TbFe4Al8 (I4/mmm) was studied in r²SCAN, where its mean Bader basin volume (Tb) equals 16.5 Å³, its mean Bader basin volume (Fe) equals 20.0 Å³ and its mean Bader basin volume (Al) equals 11.7 Å³.
Within r²SCAN+U+rVV10, NaAgCrBr6 (P312) is found to have an energy of formation of -0.88 eV per atom.
Ba2CeTiO6 (C2/m) was studied in r²SCAN+SOC, where its valence spin splitting equals 0.00 meV, its valence spin splitting coefficient α equals 0.00 eV Å, its conduction spin splitting equals 0.00 meV and its conduction spin splitting coefficient α equals 0.00 eV Å.
CsNa2Cd2F7 (I4/mmm) was studied in r²SCAN, where its electron density of states mass equals 0.49 m_e, its effective density of conduction states at 300 K equals 8.7e+18 per cm³, its distance to the next conduction band equals 1.60 eV, its hole mass equals 1.1 m_e, its hole density of states mass equals 3.6 m_e and its effective density of valence states at 300 K equals 1.7e+20 per cm³.
MgPd2CuGa2 (P-3m1) was studied in r²SCAN, where its energy of formation equals -0.49 eV per atom.
AgMgIn2Te4 (Fmm2) was studied in r²SCAN+rVV10, where its absorption of a small sphere in water (400 to 700 nm) equals 7.3 μm²/μm³ and its absorption of a small sphere in water (700 to 1350 nm) equals 7.6 μm²/μm³.
Within r²SCAN, FePd5Zn4 (P4/mmm) is found to have a field gradient Vzz (Fe) of -0.49 ×10²¹ V/m² and a field gradient's asymmetry (Fe) of 0.00.
FrEuCl3 (P4/mbm) was studied in r²SCAN+rVV10, where its mean electron mass equals 0.37 electron masses.
Within r²SCAN, K4Al3Si3O12Cl sodalite is found to have a bulk over shear modulus of 2.25, a longitudinal sound speed of 7.48 km/s, a transverse sound speed of 3.95 km/s, a mean sound speed of 4.41 km/s, a Debye temperature of 507 K and a minimum lattice thermal conductivity of 1.3 W/(m K).
delafossite CuGaO2 (R-3m) was studied in r²SCAN, where its r2SCAN gap without the coupling equals 1.30 eV. Experiment gives it a band gap of 2.55 eV (powder, optical absorption).
RaRhF6 (R-3m) was studied in r²SCAN shifted to the HSE06 gap, where its refractive index at 589 nm (across c) equals 1.80 and its refractive index at 589 nm (along c) equals 1.81.
Mn2FeZnN (P4/mmm) was studied in r²SCAN, where its mean Bader charge (Mn) equals 0.75 e, its mean Bader charge (Fe) equals 0.45 e, its mean Bader charge (Zn) equals -0.33 e and its mean Bader charge (N) equals -1.63 e.
Within r²SCAN, Sr2LaCu6 (P6/mmm) is found to have a resistivity times mean free path along worst axis of 16.4 ×10⁻¹⁶ Ω m².
Sr8La (I4/mmm) was studied in r²SCAN, where its mean Bader basin volume (Sr) equals 47.3 Å³ and its mean Bader basin volume (La) equals 110.0 Å³.
RbCaNdCl6 (P-31c) was studied in r²SCAN+rVV10, where its nearest neighbours (Ca–Cl) equals 2.73 Å, its nearest neighbours (Nd–Cl) equals 2.74 Å and its nearest neighbours (Rb–Cl) equals 3.25 Å.
BaSc2O(BO3)2 (R32) was studied in r²SCAN, where its gap slope with pressure equals 32.1 meV/GPa, its theoretical gap slope with log volume equals -2.44 eV, its theoretical least direct gap slope with log volume equals -2.44 eV and its hydrostatic bulk modulus equals 76.0 GPa.
LaCu2Zn10 (Fmmm) was studied in r²SCAN, where its plasma frequency equals 4.98 eV, its rms Fermi velocity equals 6.98 ×10⁵ m/s, its resistivity times mean free path equals 15.3 ×10⁻¹⁶ Ω m², its lowest plasma frequency equals 4.39 eV, its highest plasma frequency equals 5.73 eV and its resistivity times mean free path along best axis equals 12.7 ×10⁻¹⁶ Ω m².
CsFeF3 (Cmmm) was studied in r²SCAN+U, where its mean electron mass equals 32.00 electron masses.
Within r²SCAN, MgZr2Zn2 (Cmmm) is found to have a volume of 19.1 Å³ per atom.
CsLi2F3 (Cmcm) was studied in r²SCAN shifted to the HSE06 gap, where its refractive index at 589 nm (along a) equals 1.43, its refractive index at 589 nm (along b) equals 1.43 and its refractive index at 589 nm (along c) equals 1.42.
Zr3PtP (Cmcm) was studied in r²SCAN, where its interband ε2 (3 eV) equals 9.5 and its interband ε2 (5 eV) equals 10.
Ba3Tl4Sb4 (Immm) was studied in r²SCAN+rVV10, where its mean Bader basin volume (Ba) equals 30.0 Å³, its mean Bader basin volume (Tl) equals 31.6 Å³ and its mean Bader basin volume (Sb) equals 41.2 Å³.
ScHf2Rh (Immm) was studied in r²SCAN, where its plasma frequency equals 4.25 eV, its rms Fermi velocity equals 4.75 ×10⁵ m/s, its resistivity times mean free path equals 13.7 ×10⁻¹⁶ Ω m², its lowest plasma frequency equals 3.51 eV, its highest plasma frequency equals 5.42 eV and its resistivity times mean free path along best axis equals 8.75 ×10⁻¹⁶ Ω m².
Within r²SCAN+rVV10, Cs2K3CuSb2 (R-3m) is found to have a mean electron mass of 0.26 electron masses.
Within r²SCAN, Ag2GeO3 (P212121) is found to have a bulk modulus of 89 GPa.
Ba2Ag4Zn3Al (P-4m2) was studied in r²SCAN, where its reflectance (450 nm) equals 71 %, its reflectance (550 nm) equals 74 %, its reflectance (633 nm) equals 70 % and its reflectance (650 nm) equals 69 %.
YMg4S5 (I4/mmm) was studied in r²SCAN, where its states at the Fermi level per eV per atom of its element (Y 4d) equals 0.91 and its states at the Fermi level per eV per atom of its element (S 3p) equals 0.021.
MgPt2 (C2/m) was studied in r²SCAN (remark: metallic, and in good metals electrons carry most of the heat), where its bulk over shear modulus equals 2.39, its longitudinal sound speed equals 4.32 km/s, its transverse sound speed equals 2.24 km/s, its mean sound speed equals 2.50 km/s, its Debye temperature equals 300 K and its minimum lattice thermal conductivity equals 0.79 W/(m K).
Ca2Pd2Au15 (R-3m) was studied in r²SCAN, where its permittivity at 633 nm (ε1) equals -8.9 and its permittivity at 633 nm (ε2) equals 14.
RbCoSbCl6 (P312) was studied in r²SCAN+U+rVV10, where its energy above hull equals 55 meV/atom, its density equals 2.91 g/cm³ and its formation energy with spin-orbit coupling equals -1.269 eV/atom.
Within r²SCAN+rVV10, Rb4PdAs2S8 (P-1) is found to have a bulk modulus of 16 GPa.
CsTlRhF6 (P312) was studied in r²SCAN, where its mean Bader charge (Cs) equals 0.96 e, its mean Bader charge (Tl) equals 1.03 e, its mean Bader charge (Rh) equals 1.91 e and its mean Bader charge (F) equals -0.65 e.